{"compound": "CdSnO₂", "space_group": "P4mm, #99", "system": "at 4.5 GPa", "method": "PBE+D3(BJ)", "remark": "doubtful", "calculated energy band gap [eV]": 0.3}
{"compound": "La₂RuCuSb₄", "space_group": "P-4m2, #115", "system": "-0.5% biaxial strain in the (100) plane", "method": "GGA-PBEsol", "density of states N(E) averaged over approximately EF ± 0.2 eV [states/eV per atom]": 0.730, "maximum local spin moment [Bohr magnetons]": 0.000}
{"compound": "Mg₇SeTe₆", "space_group": "R-3m, #166", "system": "-1.2% biaxial strain in the (0001) plane", "method": "PBEsol+D3(BJ)", "calculated energy band gap [eV]": 0.3}
{"compound": "senarmontite (Sb₂O₃)", "method": "DFT-LDA", "hole conductivity effective mass (directional harmonic mean) [m_0]": 1.829}
{"compound": "Al3As2Sb", "space_group": "I-4m2", "method": "r2SCAN+D3(BJ)", "remark": "doubtful: it includes the strain energy of another functional's geometry", "heat of formation [eV/atom]": -0.5}
{"compound": "FeSi-type RuSi", "space_group": "P2₁3, #198", "measured": "density = 8.25 g/cm³ (FeSi type), a = 4.703 Å (FeSi type)", "method": "GGA-PBEsol", "density ρ [g/cm^3]": 8.313, "average distance from each atom to its closest neighbor [Å]": 2.380, "unit cell dimension a [Å]": 4.691, "Ru-site bond length averaged over the 13 nearest neighbours [Å]": 2.683}
{"compound": "GeSb₂Te₄", "space_group": "I-4m2, #119", "system": "at 2 GPa", "method": "GGA-PBEsol", "volume [Å³ per atom]": 30}
{"compound": "Al₂ScN₃", "space_group": "P3m1, #156", "system": "+4.5% uniaxial strain along [1-100]", "method": "GGA-PBEsol", "me* [m_0]": 0.79}
{"compound": "antiperovskite Sc₃InN", "system": "-1% biaxial strain in the (001) plane", "method": "GGA-PBEsol", "density of states N(E) averaged over approximately EF ± 0.2 eV [states/eV per atom]": 0.452, "energy difference ΔE with respect to the unstrained lattice [meV per atom]": 3.042, "mean in-plane stress σ∥ (positive = tensile) [GPa]": -2.757}
{"compound": "2H-Si", "system": "+1.2% biaxial strain in the (0001) plane", "measured": "unstrained Si (4-layer polytype, P63/mmc): band gap = 1.2 eV (optical transmission)", "method": "GW (G0W0 from LDA)", "calculated energy band gap [eV]": 1.0}
{"compound": "NiO", "system": "two-dimensional crystal, -1.5% biaxial strain in its plane", "method": "GGA-PBEsol", "density of states N(E) averaged over approximately EF ± 0.2 eV [states/eV per atom]": 0.730, "spin polarization ratio near the Fermi energy [%]": -30.49, "maximum local spin moment [Bohr magnetons]": 0.799, "mean normal membrane stress (tension positive) [N/m]": -3.727}
{"compound": "CoNi3Ge2Si2", "space_group": "Pm", "method": "rSCAN", "density of states N(E) averaged over approximately EF ± 0.2 eV [states/eV per atom]": 0.284}
{"compound": "ordered Ge₀.₅Si₀.₅O₂", "space_group": "Cmmm, #65", "system": "-1.2% uniaxial strain along [100]", "method": "r²SCAN", "energy difference ΔE with respect to the unstrained lattice [meV per atom]": 2.063, "uniaxial stress (tension positive) [GPa]": -6.557}
{"compound": "Hg₃PO₄Cl", "space_group": "P2₁3, #198", "method": "revTPSS", "remark": "doubtful: it includes the strain energy of another functional's geometry", "heat of formation [eV/atom]": -1.1}
{"compound": "SnCdSe₂", "space_group": "P4/mmm, #123", "system": "+2.4% uniaxial strain along [001], other dimensions held", "method": "r²SCAN", "energy difference ΔE with respect to the unstrained lattice [meV per atom]": 4.717, "uniaxial stress (tension positive) [GPa]": 2.561}
{"compound": "CsRbMnHgF6", "space_group": "P4/nmm", "method": "MACE-MPA-0+D3(BJ) (machine-learned potential)", "remark": "doubtful: it relaxed to a cell whose proportions differ from the given one's by over 8%", "highest Γ-point phonon frequency of the simulation cell [cm-1]": 574.9, "energy relative to the F-43m ordering [meV per atom]": 104.2}
{"compound": "ZrNbB₄", "space_group": "P6/mmm, #191", "system": "on the lattice of TiNbB4", "method": "r²SCAN", "average distance from each atom to its closest neighbor [Å]": 1.982, "Zr-site bond length averaged over the 12 nearest neighbours [Å]": 2.443}
{"compound": "SrZnO₂", "space_group": "Pnma, #62", "method": "GGA-PBE", "arithmetic mean of the Voigt and Reuss shear moduli [GPa]": 49.91, "isotropic Young's modulus in the Voigt–Reuss–Hill (VRH) scheme [GPa]": 126.4, "Poisson's ratio (Voigt–Reuss–Hill average)": 0.266, "longitudinal sound speed in the polycrystalline material [km/s]": 5.383, "speed of sound (shear waves, polycrystal) [km/s]": 3.038, "Debye temperature derived from elastic moduli [K]": 415.4}
{"compound": "ordered In₀.₅Ga₀.₅Se₀.₇₅Te₀.₂₅", "space_group": "P3m1, #156", "method": "r²SCAN", "remark": "doubtful: the gap is so narrow that the bands may be inverted", "hole conductivity effective mass (directional harmonic mean) [m_0]": 0.290}
{"compound": "ScMn₂Sb₂", "space_group": "P-3m1, #164", "method": "GGA-PBEsol", "density of states N(E) averaged over approximately EF ± 0.2 eV [states/eV per atom]": 0.784, "maximum local spin moment [Bohr magnetons]": 3.252}
{"compound": "Ga2AlN3", "space_group": "Immm", "system": "-3% uniaxial strain along [100], other dimensions held", "measured": "Ga2AlN3 (alloy, P63mc): band gap = 4.09 eV (film, photoluminescence peak)", "method": "HSE06@PBE", "calculated energy band gap [eV]": 2.5}
{"compound": "Si₂N₂O", "space_group": "Cmc2₁, #36", "system": "-2.4% biaxial strain in the (001) plane", "measured": "unstrained Si2N2O (Cmc21): volume = 11.82 Å³/atom (diffraction)", "method": "GGA-PBE", "volume [Å³ per atom]": 12}
{"compound": "SnZn6SeTe6", "space_group": "Cm", "method": "HSE06@PBE", "calculated energy band gap [eV]": 0.6}
{"compound": "NaNbO3", "space_group": "Pna21", "system": "+3% biaxial strain in the (001) plane", "measured": "unstrained NaNbO3 (Pbcm): band gap = 3.28 eV (approximate)", "method": "PBE0@PBE", "calculated energy band gap [eV]": 5.2}
{"compound": "RuAg", "space_group": "Cmmm, #65", "system": "on the lattice of CoAg", "method": "GGA-PBEsol", "average distance from each atom to its closest neighbor [Å]": 2.609, "Ru-site bond length averaged over the 14 nearest neighbours [Å]": 2.802}
{"compound": "ordered In₀.₇₅Ga₀.₂₅N", "space_group": "P3m1, #156", "system": "-1% biaxial strain in the (0001) plane", "method": "GFN1-xTB (tight binding)", "energy difference ΔE with respect to the unstrained lattice [meV per atom]": 1.448, "mean in-plane stress σ∥ (positive = tensile) [GPa]": -1.461}
{"compound": "TaV2W3", "space_group": "Cmmm", "system": "+1.5% uniaxial strain along [100]", "method": "DFT-LDA", "density of states N(E) averaged over approximately EF ± 0.2 eV [states/eV per atom]": 0.751, "energy difference ΔE with respect to the unstrained lattice [meV per atom]": 2.533, "uniaxial stress (tension positive) [GPa]": 3.919}
{"compound": "zinc blende ZnS", "space_group": "F-43m, #216", "measured": "band gap = 3.6 eV (sphalerite, at Γ)", "method": "PW91", "calculated minimum direct band gap [eV]": 1.981}
{"compound": "CdIn2HfO6", "space_group": "P-6m2", "method": "r2SCAN+rVV10", "heat of formation [eV/atom]": -2.0}
{"compound": "1T-TaS2", "space_group": "P-3m1", "measured": "a = 3.35, c = 5.9 Å (1T), density = 7.16 g/cm³ (1s, x-ray)", "method": "PBE+D3(BJ)", "unit cell dimension a [Å]": 3.328, "c lattice constant [Å]": 5.783, "density ρ [g/cm^3]": 7.338, "average distance from each atom to its closest neighbor [Å]": 2.466, "d_min(Ta–first shell) [Å]": 2.466, "maximum first-shell bond length around tantalum [Å]": 2.466}
{"compound": "θ-Ni₂Si", "space_group": "P6₃/mmc, #194", "measured": "volume = 10.22 Å³/atom (diffraction)", "method": "SevenNet-0 (machine-learned potential)", "volume [Å³ per atom]": 11}
{"compound": "Co₃NiSi₄", "space_group": "R3, #146", "system": "on the lattice of Co3PdSi4", "method": "GGA-PBEsol", "density of states N(E) averaged over approximately EF ± 0.2 eV [states/eV per atom]": 0.416}